First-principles data

Task: estimate the DFT (PBEsol) result for LiF<sub>2</sub> (P-1).
Answer: atomic volume 11.1 A^3/atom

Q: What does PET-OMat-S (machine-learned potential) give for BaGa<sub>3</sub>Al<sub>4</sub> (P4/mmm)?
A: The heat of formation is -0.20 eV/atom.

Q: What does DFT (r2SCAN) give for YScLu<sub>4</sub>Ta<sub>2</sub>O<sub>14</sub> (C2/m) (remark: doubtful: the cell and its end members may not have kept one structure)?
A: The energy relative to the composition-weighted average of YLu<sub>2</sub>TaO<sub>7</sub> and ScLu<sub>2</sub>TaO<sub>7</sub> in their Cmcm forms is -3.545 meV per atom.

Task: estimate the DFT (r2SCAN) result for TiRh7 (Fm-3m) (remark: without LO-TO splitting).
Answer: ω<sub>max</sub>(Γ) 261 cm⁻¹

Task: estimate the hybrid DFT (HSE06) result for ZnInAl<sub>3</sub> (Cm).
Answer: atomic volume 19.6 A^3/atom

Experiment gives Al3Zr (D023 tetragonal (tI16), I4/mmm) a formation enthalpy of -206.4 kJ/mol (298 K, solution calorimetry in liquid Al).
Task: estimate the hybrid DFT (HSE06) result for Al<sub>3</sub>Zr (P4/mmm) (remark: doubtful: it includes the strain energy of another functional's geometry).
Answer: heat of formation -0.15 eV/atom

Q: What does r²SCAN+SOC give for InSn (P4/mmm) (uniaxial strain ∥ [100]: +1%) (remark: doubtful: the k-mesh, or the interpolation on it, may be too coarse)?
A: The atomic volume is 27.0 A^3/atom.

Experiment gives Ag2CO3 (P21/m) at ambient pressure a volume of 12.57 Å³/atom (diffraction).
Task: estimate the MACE-MPA-0 (machine-learned potential) result for Ag2CO3 (P21/m) (at 2.5 GPa).
Answer: atomic volume 13.1 A^3/atom

Task: estimate the hybrid DFT (HSE06) result for ordered AgGaS<sub>1.5</sub>Se<sub>0.5</sub> (C2).
Answer: lowest q = 0 optical phonon frequency ν<sub>opt</sub> (minus sign if imaginary) 35.18 cm⁻¹

Task: estimate the GFN1-xTB (tight binding) result for zinc blende Si<sub>0.5</sub>Ge<sub>0.5</sub> (F-43m) (under biaxial strain of +1% in the (111) plane).
Answer: calculated direct band gap 1.764 eV

Task: estimate the DFT (r2SCAN) result for ordered Mg<sub>0.4</sub>Cd<sub>0.2</sub>Zn<sub>0.4</sub>Se (R3m) (under biaxial strain of +1% in the (0001) plane).
Answer: calculated band gap 1.71 eV

Q: What does PET-OMAD-S (machine-learned potential) give for CdIn<sub>4</sub>P<sub>4</sub>S (R3m)?
A: The lowest q = 0 optical phonon frequency ν<sub>opt</sub> (minus sign if imaginary) is 35.68 cm⁻¹, the orientation-averaged phonon thermal conductivity at 300 K is 21.98 W m⁻¹ K⁻¹, the in-plane (⊥ c) lattice thermal conductivity at 300 K is 24.23 W m⁻¹ K⁻¹ and the mean κ<sub>lat</sub> of the monoisotopic crystal at T = 300 K is 22.47 W m⁻¹ K⁻¹.

When unstrained La2O3 (Ia-3) is measured, the volume is 18.62 Å³/atom (diffraction).
Task: estimate the DFT (r2SCAN) result for hexagonal La<sub>2</sub>O<sub>3</sub> (P-3m1) (uniaxial strain ∥ [11-20]: -1.5%).
Answer: atomic volume 16.4 A^3/atom

Task: estimate the hybrid DFT (HSE06) result for CaIr2B2 (Fddd).
Answer: DOS near E<sub>F</sub> (about ±0.2 eV) 0.102 states/eV per atom

Q: What does HISS give for ordered Mg<sub>0.25</sub>Zn<sub>0.25</sub>Hg<sub>0.5</sub>S (Cm)?
A: The calculated band gap is 2.04 eV.

Q: What does hybrid DFT (HSE06) give for HgGa<sub>2</sub>Se<sub>4</sub> (P-42m)?
A: The lowest q = 0 optical phonon frequency ν<sub>opt</sub> (minus sign if imaginary) is 44.84 cm⁻¹.